Compound; Symmetry; System; Method; Result; lab value
gadolinium dicarbide; C2/c; -; AM05+U; magnetization M 2.3 μB per atom; -
Pb3O4; Pbam; +0.5% biaxial strain in the (001) plane; DFT (PBEsol); atomic volume 17 Å³ per atom; unstrained Pb3O4 (P42/mbc): volume = 18.20 Å³/atom (293 K, diffraction)